First-principles data

Calculations on tetragonal K3Ta2NbO9 (P4/mmm) (+2% (110) biaxial strain) with SCAN yield a calculated minimum direct band gap of 2.518 eV.

Calculations on orthorhombic Ta3NiC4 (Immm) with GGA-PBE yield a DOS within ~0.2 eV of EF of 0.405 states/eV per atom.

With PBE+D3(BJ), we obtain for 1T-SnSe2 (P-3m1) a calculated electronic band gap of 0.3 eV. Measurements on it find a band gap of 0.97 eV (trigonal, indirect).

Calculations on hexagonal manganese selenide (MnSe) (P63/mmc) (+1.5% (10-10) biaxial strain) with GGA-PBEsol yield a mean atomic volume of 18 Å3/atom. Measurements on unstrained MnSe (P63mc) find a volume of 24.70 Å³/atom (diffraction).

With GGA-PBE, we obtain for monoclinic PtPd2NiGe4 (Pm) (+1% (001) biaxial strain) a mean atomic volume of 16 Å3/atom.

With PBE+D3(BJ), we obtain for trigonal NbWS4 (P-3m1) (-0.75% (0001) biaxial strain) a perpendicular strain ε⊥ along the (0001) normal of 0.146 %.

With GGA-PBEsol, we obtain for orthorhombic YScAlN3 (Imm2) (+1.2% [001] uniaxial strain) a mean atomic volume of 12 Å3/atom.

With GGA-PBE, we obtain for Hf2ZrTiN4 (P2/m) a mean atomic volume of 11 Å3/atom.

Calculations on orthorhombic ZrSnSi2O8 (Immm) (-1.5% (001) biaxial strain) with CHGNet 0.3.0 (machine-learned potential) yield a strain energy per atom of 9.939 meV per atom and an average in-plane stress (tensile positive) of -10.39 GPa.

With r²SCAN, we obtain for rhombohedral GdTlSeTe (R3m) a magnetization M of 1.8 μ_B/atom.

With GGA-PBEsol, we obtain for KMnF3 (Pm-3m) (on the lattice of KCuF3) an average nearest-neighbour interatomic distance of 2.170 angstrom and a mean Mn-site bond distance (CN = 6) of 2.004 angstrom.

Calculations on tetragonal Ni4FePt3 (I4/mmm) with EAM (force field) yield a mean atomic volume of 12 Å3/atom.

With AM05, we obtain for anatase hafnia a calculated minimum direct band gap of 4.648 eV. Experiment gives HfO2 (phase not stated) a smallest direct gap of 5.9 eV.

Calculations on hexagonal sodium peroxide (NaO) (P-62m) (-0.8% (11-20) biaxial strain) with LDA yield a mean atomic volume of 11 Å3/atom. When unstrained NaO (P-62m) is measured, the volume is 12.48 Å³/atom (diffraction).

With RPBE, we obtain for Ga3Al3P5As (P3m1) (+1% biaxial strain in the (0001) plane, other dimensions held) a direction-averaged hole mass mh (harmonic mean) of 0.310 mₑ, a strain energy per atom of 2.396 meV per atom and an average in-plane stress (tensile positive) of 1.770 GPa.

With r²SCAN, we obtain for monoclinic ordered Ga0.75Al0.25N (Cm) a calculated minimum direct band gap of 2.869 eV. As measured, Ga0.75Al0.25N (alloy, P63mc) has a band gap of 3.95 eV (film, 106 nm, 300 K, spectroscopic ellipsometry).